Calculated properties

compound, method, result, expt.
beta-BaZrF6, hybrid DFT (HSE06), "calculated smallest direct band-gap energy Eg,dir 8.77 eV; calculated band-gap energy (incl. SOC) 8.70 eV", -
rock salt PbS, GW (G0W0 from r²SCAN), "calculated smallest direct band-gap energy Eg,dir 0.92 eV; quasiparticle weight at the valence band maximum 0.77; Z factor at the conduction band edge 0.79; calculated band-gap energy (incl. SOC) 0.42 eV; calculated SOC-corrected minimum direct gap 0.42 eV", "smallest direct gap = 0.41 eV (rocksalt, 300 K), band gap = 0.41 eV (powder, diffuse reflectance)"